crystal & symmetry & case & method & remark & result & experiment \\
\hline
SrPtIn & P31m & Cd substituting for In, 1 in 9 & DFT (r2SCAN) & - & lattice constant a 7.661 Å; lattice constant c 4.328 Å; mean distance from the doped site to its 12 nearest neighbours 3.255 Å; change in volume per atom -0.036 % & - \\
Al3B3As4Sb2 & P3m1 & - & DFT (PBEsol) & - & lattice constant a 3.768 Å; lattice constant c 19.25 Å & - \\
lanthanum(III) tungstate (La2W3O12) & C2/c & Cu_W defect (4-fold site), 1/6 substitution & hybrid DFT (HSE06) & - & lattice constant a 8.117 Å; lattice constant b 11.78 Å; lattice constant c 11.47 Å; mean distance from the doped site to its 4 nearest neighbours 2.041 Å; change in volume per atom 0.407 % & - \\
AgCu2AsSe4 & Fmm2 & - & DFT (r2SCAN) & - & lattice constant a 8.212 Å; lattice constant b 8.215 Å; lattice constant c 10.80 Å; density 5.706 g/cm³; mean distance to the nearest neighbour 2.430 Å; mean distance from Se to its 4 nearest neighbours 2.462 Å & - \\
Au4Ag7Sb & C2/m & - & DFT (r2SCAN) & - & lattice constant a 9.291 Å; lattice constant b 4.167 Å; lattice constant c 11.87 Å; density 12.77 g/cm³; mean distance to the nearest neighbour 2.889 Å; β of the conventional cell 109.6 ° & - \\
LaZnAl & P4/nmm & - & DFT (r2SCAN) & - & lattice constant a 4.351 Å; lattice constant c 7.461 Å & - \\
silicon(IV) oxide (SiO2) & P6322 & Zn_Si defect, 1/12 substitution & hybrid DFT (HSE06) & - & lattice constant a 5.060 Å; lattice constant c 8.755 Å; mean distance from the doped site to its 4 nearest neighbours 1.913 Å; change in volume per atom 1.592 % & - \\
Cd7ZnS5Se3 & P3m1 & P_Se defect (site 1 of 3), 1/9 substitution & DFT (r2SCAN) & - & lattice constant a 4.157 Å; lattice constant c 27.52 Å; mean distance from the doped site to its 4 nearest neighbours 2.490 Å; change in volume per atom -0.633 % & - \\
La2VRh3As4 & P-4m2 & - & DFT (r2SCAN) & - & lattice constant a 4.352 Å; lattice constant c 10.01 Å & - \\
TiNb5 & C2/m & - & DFT (r2SCAN) & - & lattice constant a 4.638 Å; lattice constant b 13.98 Å; lattice constant c 3.303 Å & - \\
orthorhombic lanthanum titanium trioxide & - & Ru_Ti defect, 1/8 substitution & DFT (r2SCAN) & - & lattice constant a 5.614 Å; lattice constant b 7.900 Å; lattice constant c 5.600 Å; mean distance from the doped site to its 6 nearest neighbours 2.103 Å; change in volume per atom 1.089 % & - \\
phi-AgIn2 & I4/mcm & Al_Ag defect, 1/8 substitution & DFT (r2SCAN) & doubtful: the k-mesh, or the interpolation on it, may be too coarse & lattice constant a 6.885 Å; lattice constant c 5.688 Å & - \\
delafossite CuGaO2 & R-3m & Rh substituting for Cu, 25% Rh & DFT (r2SCAN) & - & lattice constant a 2.942 Å; lattice constant c 17.49 Å; mean distance from the doped site to its 2 nearest neighbours 2.006 Å; change in volume per atom 0.320 % & - \\
Ti2Pt2InBi & I-42d & - & DFT (r2SCAN) & - & lattice constant a 6.258 Å; lattice constant c 12.56 Å; density 10.93 g/cm³; mean distance to the nearest neighbour 2.668 Å; shortest distance between two atoms 2.646 Å & - \\
K3AuBr2 & Immm & - & hybrid DFT (HSE06) & - & lattice constant a 4.740 Å; lattice constant b 6.732 Å; lattice constant c 14.33 Å; density 3.443 g/cm³; mean distance to the nearest neighbour 3.332 Å; mean distance from K to its 6 nearest neighbours 3.365 Å & - \\
Mg5Rh4Ga2 & P-1 & - & DFT (r2SCAN) & - & lattice constant a 3.004 Å; lattice constant b 7.940 Å; lattice constant c 8.467 Å; density 6.311 g/cm³; mean distance to the nearest neighbour 2.569 Å; shortest distance between two atoms 2.478 Å & - \\
Ca2IrRhGe4 & Amm2 & - & DFT (r2SCAN) & - & lattice constant a 6.888 Å; lattice constant b 4.115 Å; lattice constant c 10.72 Å & - \\
Ba3Sn8Bi & P3m1 & Pb substituting for Sn (next to 6 Sn), 4.17% Pb & DFT (r2SCAN) & - & lattice constant a 6.484 Å; lattice constant c 10.97 Å; mean distance from the doped site to its 6 nearest neighbours 3.332 Å; change in volume per atom 1.153 % & - \\
CoAgAl2 & P-3m1 & Sn_Al defect, 1/18 substitution & DFT (PBEsol) & - & lattice constant a 2.843 Å; lattice constant c 8.143 Å; mean distance from the doped site to its 3 nearest neighbours 2.529 Å; change in volume per atom 1.610 % & - \\
Hg3Se2Cl2 & I213 & P_Se defect, 1/8 substitution & DFT (PBEsol) & - & lattice constant a 9.129 Å; mean distance from the doped site to its 3 nearest neighbours 2.410 Å; change in volume per atom 1.196 % & - \\
TiMo & Pmmn & - & DFT (r2SCAN) & - & lattice constant a 3.162 Å; lattice constant b 4.469 Å; lattice constant c 9.110 Å; density 7.421 g/cm³; mean distance to the nearest neighbour 2.672 Å; shortest distance between two atoms 2.647 Å & - \\
GaAlAsSb & P1 & - & DFT (r2SCAN) & - & lattice constant a 4.187 Å; lattice constant b 8.383 Å; lattice constant c 9.314 Å & - \\
La4SbSe3 & I4/mmm & - & DFT (r2SCAN) & - & lattice constant a 6.238 Å; lattice constant c 12.45 Å & - \\
In2AlPAs2 & P3m1 & Ge_As defect (site 3 of 4), 1/16 substitution & DFT (r2SCAN) & - & lattice constant a 4.157 Å; lattice constant c 20.56 Å; mean distance from the doped site to its 4 nearest neighbours 2.552 Å; change in volume per atom 0.050 % & - \\
V2Ru3Zn & P4/mmm & Cu substituting for Ru (next to 6 Ru and 8 V), 1 in 12 & DFT (r2SCAN) & - & lattice constant a 2.994 Å; lattice constant c 8.915 Å; mean distance from the doped site to its 14 nearest neighbours 2.757 Å; change in volume per atom -0.402 % & - \\
Nb4ZnSnC2 & P-6m2 & Cu_Zn defect, 1/4 substitution & DFT (r2SCAN) & - & lattice constant a 3.196 Å; lattice constant c 13.69 Å; mean distance from the doped site to its 12 nearest neighbours 3.013 Å; change in volume per atom -0.391 % & - \\
PaO2 & Fm-3m & - & DFT (r2SCAN) & - & lattice constant a 5.437 Å; density 10.87 g/cm³; mean distance to the nearest neighbour 2.354 Å; shortest distance between two atoms 2.354 Å & a = 5.507 Å (cubic), density 10.45 g/cm³ (fluorite) \\
LiAlSi & F-43m & Sb_Si defect, 1/16 substitution & DFT (r2SCAN) & - & lattice constant a 5.946 Å; mean distance from the doped site to its 8 nearest neighbours 2.746 Å; change in volume per atom 1.417 % & - \\
L21 HfCo2Al & - & - & DFT (PBEsol) & - & lattice constant a 5.964 Å & a = 6.045 Å \\
Bi3InS6 & Cm & - & r²SCAN+rVV10 & - & lattice constant a 6.858 Å; lattice constant b 3.960 Å; lattice constant c 18.68 Å & - \\
barium hafnium sulfide (BaHfS3) & Cmmm & Nb_Hf defect, 1/6 substitution & DFT (r2SCAN) & - & lattice constant a 6.928 Å; lattice constant b 14.52 Å; lattice constant c 4.930 Å; mean distance from the doped site to its 6 nearest neighbours 2.490 Å; change in volume per atom -0.907 % & - \\
MgCd5S6 & P3m1 & As_S defect (site 2 of 6), 1/18 substitution & DFT (r2SCAN) & - & lattice constant a 4.135 Å; lattice constant c 20.34 Å; mean distance from the doped site to its 4 nearest neighbours 2.590 Å; change in volume per atom 0.638 % & - \\